First-principles data

Formula & Space group & observed & Theory & Remark & Formation energy [eV/atom] \\
\hline
Y$_4$RuAg$_3$ & P4/mmm, No. 123 & - & PET-OMat-S (machine-learned potential) & - & -0.36 \\
HfTiSe$_4$ & P2/m, No. 10 & - & r2SCAN+D3(BJ) & - & -1.41 \\
ZrPtSe$_3$Te & P3m1, No. 156 & - & DFT (LDA) & - & -0.87 \\
K2NiF4-type rubidium tetrafluorozincate & I4/mmm, No. 139 & - & DFT-PBEsol & - & -2.61 \\
YRhNi & Imma, No. 74 & - & MS0 & - & -0.60 \\
Ta$_3$Cu & P4/mmm, No. 123 & - & hybrid DFT (HSE06) & - & 0.11 \\
Nb$_2$NiSi$_2$ & Immm, No. 71 & - & DFT (r2SCAN) & - & -0.77 \\
Pd$_7$Al & Fm-3m, No. 225 & - & DFT (r2SCAN) & - & -0.32 \\
PMCA CZTS & - & Cu2ZnSnS4 (I-4): formation enthalpy = -467.6 kJ/mol, or -0.6058 eV/atom & rev-vdW-DF2 & - & -0.56 \\
KScPo$_2$ & P6$_3$/mmc, No. 194 & - & vdW-DF-C09 & - & -1.07 \\
ZrSe$_2$I$_2$ & C2/m, No. 12 & - & DFT (LDA) & - & -1.15 \\
SrZnSO$_5$ & C2/c, No. 15 & - & hybrid DFT (HSE06) & - & -1.46 \\
Ru3Ir2Ag & P3m1 & - & WC & doubtful: it includes the strain energy of another functional's geometry & 0.14 \\
HgSb2Se2Cl2 & C2/m & - & rSCAN & doubtful: it includes the strain energy of another functional's geometry & -0.50 \\
La10CuAu & I4/mmm & - & AM05 & - & -0.10 \\
CsLi$_2$F$_3$ & I4/mmm, No. 139 & - & RPA@r2SCAN & - & -3.00 \\
Al$_2$BP$_3$ & I-4m2, No. 119 & - & DFT (LDA) & doubtful: it includes the strain energy of another functional's geometry & -0.33 \\
InBiSe$_2$ & R3m, No. 160 & - & DFT-PBEsol & - & -0.34 \\
Rb3Na2I5 & Immm & - & hybrid DFT (HSE06) & - & -1.58 \\
Mg$_2$Sc$_3$AlO$_8$ & R-3m, No. 166 & - & DFT (r2SCAN) & - & -3.45 \\
Cs$_2$Na$_2$PoTe & Imma, No. 74 & - & hybrid DFT (HSE06) & - & -1.09 \\
Cs2AuCl & R3m & - & PET-MAD-S 1.6 (machine-learned potential) & - & -1.25 \\
thallium(I) arsenate (Tl$_3$AsO$_4$) & P6$_3$, No. 173 & - & GAM & doubtful: it includes the strain energy of another functional's geometry & -1.04 \\
Ca4CdAs & P4/mmm & - & PET-OMat-S (machine-learned potential) & - & -0.51 \\